Crystal	Space group	Case	Method	Semilocal electron affinity [eV]	Semilocal ionisation energy [eV]	lab value
Y(TeO3)F	P21/m	(100) surface plane	r2SCAN+rVV10	3.45	6.91	-
chalcopyrite AgAlSe2	-	(101) surface plane	r2SCAN+rVV10	4.15	5.93	-
Li8HgCd3Cl16	P2/m	(011) surface	r2SCAN+rVV10	3.71	7.00	-
Tl2Pt2O7 pyrochlore	-	(110) surface plane	r2SCAN+rVV10	4.63	5.72	-
LiSbO2	C2/c	(010) surface plane	r2SCAN+rVV10	3.04	5.22	-
Hg2P2Se6	C2/c	(001) surface plane	r2SCAN+rVV10	4.46	5.91	-
Ag2WSe4	I-42m	(001) surface plane	r2SCAN+rVV10	4.31	5.39	-
Sc6WO12	R-3	(0001) surface plane	r²SCAN	3.33	7.06	-
ZnTe	F-43m	(110) surface	r2SCAN+rVV10	3.39	5.32	ionisation energy 5.75 eV ((110) face); ZnTe (F-43m): electron affinity 3.5 eV (300 K)
Ag2SiO3	P212121	(011) surface	r2SCAN+rVV10	4.43	5.41	-
LaWO4Cl	Pnma	(100) surface plane	r2SCAN+rVV10	5.20	9.02	-
defect chalcopyrite HgAl2Se4	I-4	(100) surface plane	r²SCAN	4.94	6.89	-